(0 0 1)-oriented tetragonal ZrTiN$_{2}$ surface [No. 141], thickness t = 6.6 Å; PBEsol; DOS near E$_{F}$ (about ±0.2 eV) 0.433 states/eV per atom
(1 0 0)-oriented orthorhombic Ca$_{2}$Al$_{3}$ surface [No. 43], thickness t = 10.1 Å; HSE06; DOS near E$_{F}$ (about ±0.2 eV) 0.526 states/eV per atom
(1 1 0)-oriented tetragonal HfNbMn$_{2}$ surface [No. 123], thickness t = 4.3 Å; PBEsol+SOC; net spin moment 0.66 μ_B/atom
V4GaPb [P4/mmm]; PBEsol (remark: doubtful: two programs disagree under PBEsol); 589 nm extinction coefficient 3.012
orthorhombic PdAu$_{14}$In [No. 38], neutral vacancy on the Au sublattice (site 4 of 7), 32 atoms per supercell; r²SCAN+D3(BJ)-ATM+SOC; DOS near E$_{F}$ (about ±0.4 eV) 0.288 states/eV per atom
monoclinic HgZn$_{7}$S$_{8}$ [No. 8], neutral interstitial H, relative to the pure elements, supercell of 32 atoms; PBEsol; defect formation energy 1.52 eV
Pd3Ni2 [C2/c], (110) surface, 8.2 Å film; HSE06; DOS near E$_{F}$ (about ±0.2 eV) 0.307 states/eV per atom; spin polarization near the Fermi level -34.71 %; maximum local spin moment 1.550 Bohr magnetons
rhombohedral yttrium tribromide [No. 148], freestanding sheet, 4-layer; HISS; E$_{vac}$ − E$_{CBM}$ 3.03 eV
tetragonal WMo$_{5}$Al$_{2}$ [No. 115], Ti at the W position, 1-in-4 replacement; LDA (remark: doubtful: it includes the strain energy of another functional's geometry); substitution energy -0.64 eV
tetragonal Ge$_{4}$Si [No. 141], neutral Ge on the Si site, 50-atom supercell, Si-rich conditions; WC (remark: doubtful: it includes the strain energy of another functional's geometry); defect formation energy -0.03 eV
tetragonal MgHgZn$_{2}$Te$_{4}$ [No. 121]; PET-OMat-S+D3(BJ) (machine-learned potential); stiffness matrix element C44 23.35 GPa; max. Γ phonon freq. (computed cell) 277.9 cm^-1; polycrystalline Poisson's ratio ν (Hill average) 0.327; longitudinal sound speed in the polycrystalline material 3.351 km s⁻¹; aggregate shear-wave velocity V$_{S}$ 1.698 km s⁻¹; Θ$_{D}$ (elastic) 180.4 K
hcp Ba [P63/mmc], neutral Ne interstitial, 36-atom cell; PBEsol; DOS near E$_{F}$ (about ±0.4 eV) 1.653 states/eV per atom
monoclinic Mg$_{7}$CdRh$_{4}$ [No. 12], pair in the close arrangement; rMS-RPBEl; DOS near E$_{F}$ (about ±0.4 eV) 0.398 states/eV per atom
tetragonal W$_{4}$Ir$_{5}$Zn [No. 123]; MACE-MPA-0 (machine-learned potential); enthalpy of formation -0.30 eV per atom
trigonal caesium nitrite [No. 152], Ge at the N position, dopant: Ge, 16.7%; PBEsol; net magnetic moment of the simulation cell (spin only) 1 Bohr magnetons; maximum local spin moment 0.197 Bohr magnetons
orthorhombic Y$_{2}$Sc$_{3}$InN$_{6}$ [No. 47], Cd at the In position, 1-in-4 replacement; rev-vdW-DF2; calculated maximum gap around the Fermi energy 0.440 eV; calculated HOMO-LUMO gap 0.000 eV
trigonal Ag$_{2}$Mn$_{2}$TiSe$_{6}$ [No. 162]; WC; net spin moment 0.72 μ_B/atom
BaAg7Zn5 [Cm], Au substituting for Ag (next to 6 Ag, 2 Ba and 4 Zn), 1 in 14; HSE06; DOS near E$_{F}$ (about ±0.4 eV) 0.319 states/eV per atom
rhombohedral Hf$_{2}$AlN [No. 166], neutral vacancy on the Hf sublattice, 28 atoms per supercell; r²SCAN; DOS near E$_{F}$ (about ±0.4 eV) 0.309 states/eV per atom
Mn2PdAu3 [Cmmm], neutral Mn vacancy, 36-atom cell, from the pure elements; PBEsol; defect formation energy 0.71 eV
(0 1 0)-oriented orthorhombic MnFe$_{3}$Co$_{2}$ surface [No. 65], thickness t = 11.9 Å; LDA; net spin moment 2.03 μ_B/atom
(0001)-oriented hexagonal iridium surface [No. 194], thickness t = 4.4 Å; r²SCAN; surface formation energy 2.48 J/m^2
Rb2H2SeO2Cl4 [Cmc21]; HSE06; calculated maximum gap around the Fermi energy 3.772 eV; calculated HOMO-LUMO gap 3.772 eV
α-quartz GeO2 [P3121]; r²SCAN; length of lattice vector a 4.988 Å; cell parameter along the c axis 5.675 Å [experimental value: a = 4.987, c = 5.652 Å (alpha-quartz type, 300 K, diffraction)]
triclinic GaB$_{4}$As$_{3}$PSb [No. 1]; PBEsol; reciprocal of the direction-averaged inverse hole effective mass 0.227 m_0; E$_{mix}$ (ref. GaB$_{4}$P$_{4}$Sb and GaB$_{4}$As$_{4}$Sb, both I$\bar{4}$) 1.546 meV/atom
In2Ga4P5As [P3m1], Cd substituting for Ga (site 2 of 4), 1 in 16; PBEsol; calculated maximum gap around the Fermi energy 0.632 eV; calculated HOMO-LUMO gap 0.000 eV
rhombohedral NbAu$_{2}$Ag [No. 160]; r²SCAN; average volume per atom 17.6 Å3/atom
tetragonal Ti$_{2}$Fe$_{2}$IrRhAl$_{2}$ [No. 115], neutral Ir on the Al site, relative to the pure elements, supercell of 32 atoms; r²SCAN (remark: doubtful); defect formation energy 2.85 eV
tetragonal Rh$_{4}$Cu$_{5}$ [No. 139]; rev-vdW-DF2; DOS near E$_{F}$ (about ±0.4 eV) 1.097 states/eV per atom
rock-salt indium monophosphide [No. 225], Ag at the In position, dopant: Ag, 3.7%; PBEsol (remark: doubtful); DOS near E$_{F}$ (about ±0.4 eV) 0.421 states/eV per atom
tetragonal CsCO [No. 139]; MACE-MPA-0 (machine-learned potential); average volume per atom 22.1 Å3/atom
orthorhombic SrCaGa$_{2}$ [No. 38]; r²SCAN; DOS near E$_{F}$ (about ±0.2 eV) 0.459 states/eV per atom; ⟨v$_{F}$⟩ 5.329 10⁵ m/s